Simulation summary

Within r2SCAN+D3(BJ), trigonal ZrHf4S9Te (P3m1, no. 156) (+3% [11-20] uniaxial strain, lateral dimensions fixed) is found to have an average nearest-neighbor distance of 2.564 angstrom, a minimum first-shell distance around Te of 2.856 angstrom and a longest Te bond length in the first coordination shell of 2.883 angstrom.
Within r2SCAN+rVV10, cubic TiMg6O8 (Fm-3m, no. 225) (uniaxial strain ε = +1.5% along [001]) is found to have a volume of 9.9 Å³/atom.
rhombohedral Ga3RuCaLi (R3m, no. 160) (biaxial ε∥ = +0.75%, (0001) plane) was studied in DFT-r2SCAN, where its near-Fermi-level density of states (DOS, window half-width ≈ 0.2 eV) equals 0.589 states/eV per atom, its strain-induced change in total energy equals 0.901 meV/atom and its average in-plane stress (tensile positive) equals 1.062 GPa.
As measured, PdSe2 (Pbca) at ambient pressure has a volume of 21.20 Å³/atom (diffraction). 1T-palladium diselenide (P-3m1, no. 164) (pressurized to 10 GPa) was studied in DFT-PBEsol, where its volume equals 17.4 Å³/atom.